Computed values

Boltzmann equation in r2SCAN+rVV10 run on Ag2GaAlTe4 (I-42m), temperature: 300 finished: orientation-averaged phonon thermal conductivity at room temperature from r²SCAN Boltzmann transport calculations = 1.81 W/m·K, lowest principal lattice thermal conductivity at room temperature from the phonon Boltzmann equation with r2SCAN force constants = 1.19 W/m·K, κL,max/κL,min at room temperature (r2SCAN, BTE) = 1.78, ⟨Γ/ω⟩ (phonon BTE, r2SCAN, 300 K) = 3.58 %, ratio of coherence conductivity κc to total lattice thermal conductivity κL at room temperature (BTE with the r2SCAN functional) = 5.80 %
Boltzmann equation in r2SCAN run on Li₅BaYCdBiSb₃ (P3m1), temperature: 300 finished: orientation-averaged phonon thermal conductivity at room temperature from r²SCAN Boltzmann transport calculations = 1.08 W/m·K, lowest principal lattice thermal conductivity at room temperature from the phonon Boltzmann equation with r2SCAN force constants = 0.79 W/m·K, κL,max/κL,min at room temperature (r2SCAN, BTE) = 1.54, ⟨Γ/ω⟩ (phonon BTE, r2SCAN, 300 K) = 5.68 %, ratio of coherence conductivity κc to total lattice thermal conductivity κL at room temperature (BTE with the r2SCAN functional) = 15.85 %
Boltzmann equation in r2SCAN run on cubic barium stannate (Pm3̄m), temperature: 300, grain: 20 finished: orientation-averaged phonon thermal conductivity at room temperature from r²SCAN Boltzmann transport calculations = 8.71 W/m·K, lowest principal lattice thermal conductivity at room temperature from the phonon Boltzmann equation with r2SCAN force constants = 8.71 W/m·K, κL,max/κL,min at room temperature (r2SCAN, BTE) = 1.00, ⟨Γ/ω⟩ (phonon BTE, r2SCAN, 300 K) = 2.25 %, ratio of coherence conductivity κc to total lattice thermal conductivity κL at room temperature (BTE with the r2SCAN functional) = 3.55 %, direction-averaged κL (r2SCAN, 300 K, 20 nm grains) = 4.5 W/m·K; vs measured: thermal conductivity = 9.7 W/(m K) (cubic, ceramic, 298 K, about 95% dense, laser flash)
Boltzmann equation in r2SCAN run on CeSn₇O₁₆ (P2₁/c), temperature: 300 finished: orientation-averaged phonon thermal conductivity at room temperature from r²SCAN Boltzmann transport calculations = 6.26 W/m·K, r2SCAN phonon thermal conductivity κph in the direction of poorest heat conduction at room temperature = 5.60 W/m·K, κL,max/κL,min at room temperature (r2SCAN, BTE) = 1.24, ⟨Γ/ω⟩ (phonon BTE, r2SCAN, 300 K) = 1.55 %, ratio of coherence conductivity κc to total lattice thermal conductivity κL at room temperature (BTE with the r2SCAN functional) = 19.58 %
Boltzmann equation in r2SCAN run on Ac₂Sn₂O₇ (Fd3̄m), temperature: 300, grain: 20 finished: orientation-averaged phonon thermal conductivity at room temperature from r²SCAN Boltzmann transport calculations = 6.82 W/m·K, lowest principal lattice thermal conductivity at room temperature from the phonon Boltzmann equation with r2SCAN force constants = 6.82 W/m·K, κL,max/κL,min at room temperature (r2SCAN, BTE) = 1.00, ⟨Γ/ω⟩ (phonon BTE, r2SCAN, 300 K) = 1.91 %, ratio of coherence conductivity κc to total lattice thermal conductivity κL at room temperature (BTE with the r2SCAN functional) = 6.32 %, direction-averaged κL (r2SCAN, 300 K, 20 nm grains) = 2.4 W/m·K
Boltzmann equation in r2SCAN run on CaMg₂Sb₂ (P3̄m1), temperature: 300, grain: 50 finished: orientation-averaged phonon thermal conductivity at room temperature from r²SCAN Boltzmann transport calculations = 5.40 W/m·K, lowest principal lattice thermal conductivity at room temperature from the phonon Boltzmann equation with r2SCAN force constants = 4.93 W/m·K, κL,max/κL,min at room temperature (r2SCAN, BTE) = 1.14, ⟨Γ/ω⟩ (phonon BTE, r2SCAN, 300 K) = 1.35 %, ratio of coherence conductivity κc to total lattice thermal conductivity κL at room temperature (BTE with the r2SCAN functional) = 1.18 %, direction-averaged κL (r2SCAN, 300 K, 50 nm grains) = 2.7 W/m·K; vs measured: thermal conductivity = 4.55 W/(m K) (polycrystal, 295 K, laser flash)
Boltzmann equation in r2SCAN+rVV10 run on MgCd₅As₄ (Ibca), temperature: 300 finished: orientation-averaged phonon thermal conductivity at room temperature from r²SCAN Boltzmann transport calculations = 0.45 W/m·K, lowest principal lattice thermal conductivity at room temperature from the phonon Boltzmann equation with r2SCAN force constants = 0.41 W/m·K, κL,max/κL,min at room temperature (r2SCAN, BTE) = 1.22, mean relative phonon linewidth at room temperature (dispersion-corrected r2SCAN) = 5.7 %, proportion of κ_lat due to interband phonon tunnelling at room temperature (r2SCAN with vdW interactions) = 56 %
Boltzmann equation in r2SCAN run on BaSiO₃ (barium metasilicate) (P6₃/mmc), temperature: 300 finished: orientation-averaged phonon thermal conductivity at room temperature from r²SCAN Boltzmann transport calculations = 17.89 W/m·K, r2SCAN phonon thermal conductivity κph in the direction of poorest heat conduction at room temperature = 4.00 W/m·K, ratio of the largest to the smallest principal lattice thermal conductivity at room temperature calculated with r2SCAN = 11.4, average frequency-normalised phonon broadening at room temperature at the r2SCAN level = 2.2 %, ratio of coherence conductivity κc to total lattice thermal conductivity κL at room temperature (BTE with the r2SCAN functional) = 2.66 %
Boltzmann equation in r2SCAN+rVV10 run on MgSnSb2 (I-42d), temperature: 300 finished: orientation-averaged phonon thermal conductivity at room temperature from r²SCAN Boltzmann transport calculations = 7.95 W/m·K, lowest principal lattice thermal conductivity at room temperature from the phonon Boltzmann equation with r2SCAN force constants = 7.90 W/m·K, κL,max/κL,min at room temperature (r2SCAN, BTE) = 1.02, ⟨Γ/ω⟩ (phonon BTE, r2SCAN, 300 K) = 0.93 %, ratio of coherence conductivity κc to total lattice thermal conductivity κL at room temperature (BTE with the r2SCAN functional) = 0.96 %
Boltzmann equation in r2SCAN run on NaTaW₂Si₆N₁₂ (P6̄2m), temperature: 300 finished: orientation-averaged phonon thermal conductivity at room temperature from r²SCAN Boltzmann transport calculations = 81.19 W/m·K, r2SCAN phonon thermal conductivity κph in the direction of poorest heat conduction at room temperature = 1.59 W/m·K, ratio of the largest to the smallest principal lattice thermal conductivity at room temperature calculated with r2SCAN = 76.0, average frequency-normalised phonon broadening at room temperature at the r2SCAN level = 0.4 %, ratio of coherence conductivity κc to total lattice thermal conductivity κL at room temperature (BTE with the r2SCAN functional) = 1.55 %
Boltzmann equation in r2SCAN run on LaCd₂ZnP₃ (Cmcm), temperature: 300 finished: orientation-averaged phonon thermal conductivity at room temperature from r²SCAN Boltzmann transport calculations = 4.87 W/m·K, lowest principal lattice thermal conductivity at room temperature from the phonon Boltzmann equation with r2SCAN force constants = 1.19 W/m·K, κL,max/κL,min at room temperature (r2SCAN, BTE) = 5.67, ⟨Γ/ω⟩ (phonon BTE, r2SCAN, 300 K) = 2.39 %, ratio of coherence conductivity κc to total lattice thermal conductivity κL at room temperature (BTE with the r2SCAN functional) = 2.61 %
Boltzmann equation in r2SCAN+rVV10 run on ZnCo₂Se₄ (Fd3̄m), temperature: 300 finished: orientation-averaged phonon thermal conductivity at room temperature from r²SCAN Boltzmann transport calculations = 15.23 W/m·K, lowest principal lattice thermal conductivity at room temperature from the phonon Boltzmann equation with r2SCAN force constants = 15.23 W/m·K, κL,max/κL,min at room temperature (r2SCAN, BTE) = 1.00, ⟨Γ/ω⟩ (phonon BTE, r2SCAN, 300 K) = 0.60 %, ratio of coherence conductivity κc to total lattice thermal conductivity κL at room temperature (BTE with the r2SCAN functional) = 2.00 %
Boltzmann equation in r2SCAN run on LaFe₆Pd₂TlSb₂₄ (P2), temperature: 300 finished: orientation-averaged phonon thermal conductivity at room temperature from r²SCAN Boltzmann transport calculations = 2.12 W/m·K, lowest principal lattice thermal conductivity at room temperature from the phonon Boltzmann equation with r2SCAN force constants = 2.00 W/m·K, κL,max/κL,min at room temperature (r2SCAN, BTE) = 1.13, ⟨Γ/ω⟩ (phonon BTE, r2SCAN, 300 K) = 0.89 %, ratio of coherence conductivity κc to total lattice thermal conductivity κL at room temperature (BTE with the r2SCAN functional) = 10.65 %
Boltzmann equation in r2SCAN+rVV10 run on NaGaGeSi₂As₂ (R3m), temperature: 300 finished: orientation-averaged phonon thermal conductivity at room temperature from r²SCAN Boltzmann transport calculations = 8.26 W/m·K, smallest principal value of the lattice thermal conductivity tensor at room temperature from r²SCAN with van der Waals interactions = 1.81 W/m·K, r2SCAN+rVV10 anisotropy ratio (max/min) of the lattice thermal conductivity at room temperature = 6.3, mean relative phonon linewidth at room temperature (dispersion-corrected r2SCAN) = 0.9 %, ratio of coherence conductivity κc to total lattice thermal conductivity κL at room temperature (BTE with the r2SCAN functional) = 1.02 %
Boltzmann equation in r2SCAN+rVV10 run on AlSi8S (P-3m1), temperature: 300 finished: orientation-averaged phonon thermal conductivity at room temperature from r²SCAN Boltzmann transport calculations = 38.16 W/m·K, smallest principal value of the lattice thermal conductivity tensor at room temperature from r²SCAN with van der Waals interactions = 4.13 W/m·K, κL,max/κL,min at room temperature (r2SCAN, BTE) = 13.37, mean relative phonon linewidth at room temperature (dispersion-corrected r2SCAN) = 0.4 %, ratio of coherence conductivity κc to total lattice thermal conductivity κL at room temperature (BTE with the r2SCAN functional) = 0.98 %
Boltzmann equation in r2SCAN run on CuHgCdInTe₄ (I4̄), temperature: 300 finished: orientation-averaged phonon thermal conductivity at room temperature from r²SCAN Boltzmann transport calculations = 1.86 W/m·K, lowest principal lattice thermal conductivity at room temperature from the phonon Boltzmann equation with r2SCAN force constants = 1.59 W/m·K, κL,max/κL,min at room temperature (r2SCAN, BTE) = 1.25, ⟨Γ/ω⟩ (phonon BTE, r2SCAN, 300 K) = 3.05 %, ratio of coherence conductivity κc to total lattice thermal conductivity κL at room temperature (BTE with the r2SCAN functional) = 4.27 %